formula & space group & system & lab value & method & result \\
\hline
Ga2Te5 & Cmc21 & - & Ga2Te5 (I4/m): smallest direct gap = 1.36 eV (film, optical absorption corrected for scattering) & evGW@r²SCAN & calculated min. direct gap 1.618 eV \\
tetragonal Ba2SrGaO & #123 & - & - & r²SCAN & E_form -1.31 eV atom⁻¹ \\
NbB & Pnma & - & NbB (Cmcm): volume = 11.39 Å³/atom (diffraction) & HSE06 & volume 11.3 Å^3/atom \\
HfZr2VN4 & C2 & spins alternating (110) planes & - & GGA-PBEsol & mean density of states in a window of roughly ±0.4 eV centred on EF 0.412 states/eV per atom; maximum atom-resolved spin moment 1.235 μ_B; ΔE with respect to the FM-initialized state -8.78 meV per V atom \\